Calculated properties

Q: What does DFT-PBEsol give for ScY2MgO (P4/mmm)?
A: The mean atomic volume is 20.4 Å³/atom.

Q: What does AM05 give for Ag3Co2 (R-3m) (remark: doubtful: it includes the strain energy of another functional's geometry)?
A: The formation energy is 0.40 eV atom⁻¹.

Q: What does OFR2 give for Zr2HfN (C2)?
A: The mean atomic volume is 17.7 Å³/atom.

Task: estimate the PET-OMAD-S (machine-learned potential) result for Zr4SbC2As (P-6m2).
Answer: compression modulus 147 GPa

Q: What does DFT-HSE06 give for Hg2AgBSe4 (Pmn21)?
A: The highest Γ-point phonon frequency of the simulation cell is 579.3 cm^-1.

Task: estimate the PET-OMAD-S (machine-learned potential) result for Rh2Ir2YCa (Imm2).
Answer: Hill-averaged shear modulus GH 70.46 GPa, Hill-averaged Young's modulus 185.2 GPa, highest Γ-point phonon frequency of the simulation cell 250.7 cm^-1, formation energy referenced to the F-43m phases of CaYIr4 and CaYRh4 -2.322 meV per atom, Poisson's ratio from the Hill-averaged bulk and shear moduli 0.314 and isotropic aggregate VP 4.755 km s⁻¹

Q: What does HSEsol+SOC give for Ge2PtS2Te (P3m1)?
A: The mean atomic volume is 19.2 Å³/atom.

Task: estimate the mBEEF result for CoB (P63/mmc) (keeping the IrB lattice).
Answer: magnetic moment 0.39 μ_B/atom

Task: estimate the DFT-r2SCAN result for MgKRbH4 (I4mm) (at a pressure of 5 GPa).
Answer: cell parameter a 3.882 Å, lattice parameter c 13.11 Å, mass per unit volume 2.571 g/cc, avg. NN distance rNN 2.146 Å, shortest Rb–X distance (X in the first shell) 2.642 Å and distance from rubidium to the furthest atom in its first coordination sphere 2.793 Å

Task: estimate the DFT-HSE06 result for WC-type NbN ([11-20] axis strained uniaxially by -1%).
Answer: mean atomic volume 10.6 Å³/atom
Experiment gives unstrained NbN (P-6m2) a volume of 10.44 Å³/atom (diffraction).

Task: estimate the DFT-HSE06 result for HfMgN2 (R-3m) ([0001] axis strained uniaxially by -0.5%).
Answer: calculated electronic band gap 1.86 eV

Q: What does DFT-r2SCAN give for CoCuSn2 (I-4m2) (remark: doubtful; without LO-TO splitting)?
A: The highest optical phonon frequency at Γ is 181 cm^-1.

Task: estimate the DD-PBE0 result for AlB3N4 (Pm) (-1.5% [001] uniaxial strain, lateral dimensions fixed).
Answer: calculated lowest direct band-gap energy E_dir 5.195 eV

Q: What does r2SCANh give for ordered Mg0.2Cd0.8Te (I-4m2)?
A: The calculated lowest direct band-gap energy E_dir is 1.972 eV.

Task: estimate the DFT-r2SCAN result for Cu3VS3Te (R3m).
Answer: hole effective mass (harmonic mean over directions) 0.586 m₀

Task: estimate the r2SCAN+rVV10 result for TiSn2S6 (C2/m) (remark: without LO-TO splitting).
Answer: highest optical phonon frequency at Γ 355 cm^-1

Q: What does r2SCAN-L give for ordered GaP0.4As0.6 (I-4m2)?
A: The calculated lowest direct band-gap energy E_dir is 1.151 eV.
Measurements on GaP0.4As0.6 (alloy, F-43m) find a band gap of 1.91 eV (300 K).

Task: estimate the MN15-L result for Al3V2 (C2/m) ([001] axis strained uniaxially by -1%).
Answer: DOS near EF (about ±0.2 eV) 0.324 states/eV per atom

Task: estimate the PET-OMAD-S (machine-learned potential) result for Ta3WCN3 (Pm).
Answer: mean atomic volume 10.6 Å³/atom

Q: What does r2SCAN+rVV10 give for Pt3PdNi4 (I4/mmm)?
A: The formation energy is -0.09 eV atom⁻¹.

Task: estimate the vdW-DF3-opt1 result for In5N4 (R-3m).
Answer: DOS near EF (about ±0.2 eV) 0.084 states/eV per atom

Q: What does DFT-r2SCAN give for Y6N3S2O (C2/m)?
A: The mass per unit volume is 5.459 g/cc, the avg. NN distance rNN is 2.467 Å, the cell parameter a is 6.200 Å, the b is 10.72 Å, the lattice parameter c is 6.340 Å and the interaxial angle β in the conventional cell is 108.9 deg.

Q: What does r2SCAN+D3(BJ) give for ScLi2CsBr6 (R-3)?
A: The softest optical mode frequency at q = 0 (negative if unstable) is 34.41 cm^-1, the relative permittivity εr (electronic contribution, averaged over directions) is 2.849, the polarization-averaged long-wavelength refractive index is 1.688 and the birefringence (ne − no) is -0.118.

Q: What does DFT (LDA) give for Sn2AgTe3 (Immm) (+3% [010] uniaxial strain, lateral dimensions fixed)?
A: The softest optical mode frequency at q = 0 (negative if unstable) is -33.70 cm^-1.

Task: estimate the MS-PBEl result for Au3Sb (I4/mmm).
Answer: mean atomic volume 18.9 Å³/atom

Q: What does DFT-PBEsol give for CaZn2Ge2 (C2/m)?
A: The softest optical mode frequency at q = 0 (negative if unstable) is 26.66 cm^-1, the electron-phonon mass enhancement parameter λ is 0.357 and the electron mean free path at room temperature is 10.32 nm.

Task: estimate the PET-OMAD-S (machine-learned potential) result for Ba4BiTe2I (I4/mmm).
Answer: mean atomic volume 43.1 Å³/atom

Task: estimate the EAM (force field) result for W4Ta (P-1).
Answer: mean atomic volume 16.2 Å³/atom

Q: What does r2SCAN+D3(BJ) give for AsSb3Se4Te2 (Pm)?
A: The formation energy is -0.15 eV atom⁻¹.

Task: estimate the SevenNet-0 (machine-learned potential) result for Ni2LiIO6 (R3).
Answer: second-order elastic constant C44 28.85 GPa, Poisson's ratio from the Hill-averaged bulk and shear moduli 0.273, isotropic aggregate VP 4.939 km s⁻¹, transverse elastic wave velocity in the polycrystal 2.762 km s⁻¹ and θD from elastic constants 412.5 K

Q: What does DFT-HSE06 give for Zn5S2Se2Te (R3m) ((10-10) biaxial strain, ε = -1.5%)?
A: The mean atomic volume is 22.5 Å³/atom.

Q: What does HISS give for AgLu2C (R-3m)?
A: The DOS near EF (about ±0.2 eV) is 0.747 states/eV per atom and the average vF is 3.817 10⁵ m/s.